First-principles data

Compound, Symmetry, System, Functional, Remark, Result, measured
Ag2CdSiS4, I-42m, -, DFT-r2SCAN, -, lowest optical phonon at the zone centre (negative if imaginary) 35.90 cm⁻¹; mean lattice thermal conductivity at 300 K 0.650 W/(m K); mean lattice thermal conductivity at 300 K with a single isotope of each element 0.651 W/(m K), -
RbLiCl2, P4/nmm, +2.4% uniaxial strain along [001], DFT-PBEsol, -, lowest optical phonon at the zone centre (negative if imaginary) 38.41 cm⁻¹; mean electronic relative permittivity 2.593; long-wavelength refractive index (mean over directions) 1.610; birefringence (extraordinary less ordinary index) -0.023, -
AlGaTe3, Cmc21, -, BEEF-vdW, -, computed band gap 0.98 eV, -
SrCa4Mg, P4/mmm, -, DFT-HSE06, -, formation energy -0.01 eV per atom, -
MgZn3S3Se, P3m1, -, DFT (LDA), -, volume 20.4 Å³ per atom, -
Nb6C2ON3, Cm, +2.4% biaxial strain in the (001) plane, DFT-PBEsol, -, lowest optical phonon at the zone centre (negative if imaginary) 175.8 cm⁻¹, -
VNO5, P4/nmm, -, PET-OMat-S+D3(BJ) (machine-learned potential), -, bulk modulus 78 GPa, -
tin diselenide, P21, -, r2SCAN+SOC, -, volume 33.9 Å³ per atom, SnSe2 (P-3m1): volume = 25.64 Å³/atom (diffraction)
BaNiSi, P4/nmm, -, DFT-r2SCAN, -, density of states within about 0.4 eV of the Fermi level 0.696 states/eV per atom, -
Hg4C4PN7, P1, -, rVV10, doubtful, electron effective mass 1.53 electron masses, -
BaSrPdGa, R3m, -, PET-MAD-S 1.6 (machine-learned potential), -, volume 35.7 Å³ per atom, -
RuPt2, P-3m1, -, r2SCAN-L, -, formation energy 0.03 eV per atom, -
GaSi2Ge, R3m, -, DFT-HSE06, -, density of states within about 0.2 eV of the Fermi level 0.331 states/eV per atom; mean Fermi velocity 11.43 10⁵ m/s, -
Cs4Sn4Br5Cl7, Pm, -, PET-OMAD-S+D3(BJ) (machine-learned potential), -, formation energy -1.55 eV per atom, -
Rh2Ni2Mg3In, Fmmm, -, DFT-PBEsol, -, formation energy -0.34 eV per atom, -
CsRbCa2Bi2, P4mm, -, r2SCAN+SOC, -, formation energy -0.89 eV per atom, -
TaNb2Au6, R-3m, at 4 GPa, DFT-r2SCAN, -, lattice constant a 8.011 Å; lattice constant c 8.187 Å; density 16.95 g/cm³; mean distance to the nearest neighbour 2.685 Å; shortest distance from Au to its first shell of neighbours 2.668 Å; longest distance from Au to its first shell of neighbours 3.003 Å, -
V2CN, P3m1, -, optB88-vdW, doubtful: it includes the strain energy of another functional's geometry, formation energy -0.90 eV per atom, -
brookite titanium dioxide, Pbca, "+1.6% uniaxial strain along [001], other dimensions held", DFT-HSE06, -, computed smallest direct gap 3.905 eV, "unstrained TiO2 (brookite, Pbca): band gap = 3.23 eV"
Zr2CN, P3m1, on the lattice of Ti2CN, DFT-PBEsol, -, density of states within about 0.4 eV of the Fermi level 0.209 states/eV per atom, -
Mg2Hg4Se5Te, P3m1, -, PET-OMat-S (machine-learned potential), -, bulk modulus 40 GPa, -
AgCu3Ga2, P3m1, on the lattice of AgCu3Al2, r2SCAN-L, -, density of states within about 0.2 eV of the Fermi level 0.297 states/eV per atom, -
TbCo2B2, I4/mmm, -, DFT-PBEsol, not the ground state, magnetic moment 1.21 μB per atom, -
InBiO2, P63/mmc, -3.6% biaxial strain in the (11-20) plane, DFT-HSE06, -, "density of states within about 0.2 eV of the Fermi level 0.132 states/eV per atom; mean in-plane stress, positive in tension -10.11 GPa", -